Computed values

When MgNd2Cu2 in P4/mbm, #127 (-0.8% isotropic strain within the (001) plane) is calculated with PBEsol, the V/N is 22 Å³/atom. In the lab, unstrained MgNd2Cu2 (P4/mbm) shows a volume of 23.26 Å³/atom (diffraction).

When CaCu5-type LaNi5 (at p = 16 GPa) is calculated with vdW-DF (remark: doubtful), the V/N is 14 Å³/atom. Measurements on LaNi5 (P6/mmm) at ambient pressure find a volume of 14.42 Å³/atom (diffraction).

When wurtzite InSb (-1% isotropic strain within the (11-20) plane) is calculated with MACE-MPA-0 (machine-learned potential), the V/N is 36 Å³/atom. As measured, unstrained InSb (F-43m) has a volume of 33.85 Å³/atom (diffraction).

When Ta2O5 in Cmmm is calculated with AM05, the V/N is 14 Å³/atom. As measured, Ta2O5 (Pmmm) has a volume of 12.73 Å³/atom (diffraction).

When SrCdSn2O6 in R3, #146 is calculated with MACE-MPA-0 (machine-learned potential), the V/N is 14 Å³/atom.

We ran MACE-MPA-0 (machine-learned potential) on HgZnSSe in P3m1, #156 and found that its V/N is 25 Å³/atom.

We ran PBE on cubic RbCdF3 in Pm-3m, #221 and found that its V/N is 18 Å³/atom.

When TlNbGe2 in P63mc, #186 is calculated with PET-MAD-S 1.6 (machine-learned potential) (remark: doubtful: it relaxed to a cell whose proportions differ from the given one's by over 8%), the V/N is 21 Å³/atom.

When Mg2Zn3O5 in I-4m2 (at 3 GPa) is calculated with PBE, the V/N is 12 Å³/atom.

When LuAgPF in R3m, #160 (at p = 2 GPa) is calculated with SevenNet-l3i5+D3(BJ) (machine-learned potential), the V/N is 16 Å³/atom.

When cubic WO3 is calculated with WC, the V/N is 14 Å³/atom. Experiment gives WO3 (P21/c) a volume of 13.22 Å³/atom (diffraction).

We ran PET-OMat-S (machine-learned potential) on SnSiO4 in I-4, #82 and found that its V/N is 18 Å³/atom.

When WN in P63mc, #186 (uniaxial strain ε = +2% along [0001]) is calculated with PET-OMat-S (machine-learned potential) (remark: doubtful), the V/N is 10 Å³/atom. In experiments on unstrained WN (P-6m2), the volume is 10.23 Å³/atom (diffraction).

We ran rev-vdW-DF2 on tolbachite (CuCl2) and found that its V/N is 21 Å³/atom. In experiments on it, the volume is 21.92 Å³/atom (diffraction).

We ran LDA on CaSn2ZnO4 in P4mm, #99 (at p = 2 GPa) and found that its V/N is 14 Å³/atom.

We ran rev-vdW-DF2 on MoAsI in P-6m2, #187 and found that its V/N is 22 Å³/atom.

We ran PBE on HgZnO2 in Cmmm, #65 and found that its V/N is 16 Å³/atom.

When TiFePtNi in Pmmm, #47 is calculated with LDA, the V/N is 12 Å³/atom.

We ran MACE-MPA-0 (machine-learned potential) on NiAg2Al5 in Pmm2, #25 and found that its V/N is 16 Å³/atom.

We ran PBEsol on PbZrO2Se in P4/mmm, #123 and found that its V/N is 19 Å³/atom.

We ran PET-OMAD-S (machine-learned potential) on Sn2Si3Ge5 in Imm2 (-1% biaxial strain in the (001) plane) and found that its V/N is 24 Å³/atom.

We ran PET-OMat-S (machine-learned potential) on RuV3O8 in Cmmm, #65 (uniaxial strain ε = -1.5% along [001]) (remark: doubtful: it relaxed to a cell whose proportions differ from the given one's by over 8%) and found that its V/N is 10 Å³/atom.

We ran PBE on 3R-CuScO2 and found that its V/N is 13 Å³/atom. As measured, it has a volume of 12.75 Å³/atom (diffraction).

We ran SevenNet-0 (machine-learned potential) on ScInAl2O6 in R3 (-1.5% uniaxial strain along [0001]) and found that its V/N is 10 Å³/atom.

We ran PBEsol on Pt2PdNiSi4 in Pm, #6 and found that its V/N is 14 Å³/atom.

We ran GFN1-xTB (tight binding) on diamond-cubic Ge (at p = 3 GPa) and found that its V/N is 23 Å³/atom. In the lab, Ge (Fd-3m) at ambient pressure shows a volume of 22.64 Å³/atom (298 K, diffraction).

When NaNbO2 in P63/mmc, #194 is calculated with PBE, the V/N is 11 Å³/atom. Measurements on it find a volume of 11.01 Å³/atom (diffraction).

When Ba2STe in R-3m, #166 (-1.5% isotropic strain within the (0001) plane) is calculated with PET-OMAD-S+D3(BJ) (machine-learned potential), the V/N is 35 Å³/atom.

We ran Stillinger-Weber (force field) on Cd4Hg2SeTe5 in P3m1 (+2.4% biaxial strain in the (0001) plane) and found that its V/N is 34 Å³/atom.

When InAlHf2O6 in P4/mmm, #123 is calculated with r2SCAN, the V/N is 13 Å³/atom.

We ran SevenNet-0 (machine-learned potential) on FePt3 in P4/mmm, #123 (uniaxial strain ε = -0.8% along [001]) and found that its V/N is 15 Å³/atom. Experimentally, unstrained FePt3 (Pm-3m) has a volume of 14.42 Å³/atom (diffraction).

We ran PBE+D3(BJ) on zinc-blende CdSe in F-43m and found that its V/N is 29 Å³/atom. Experiment gives CdSe (P63mc) a volume of 28.05 Å³/atom (diffraction).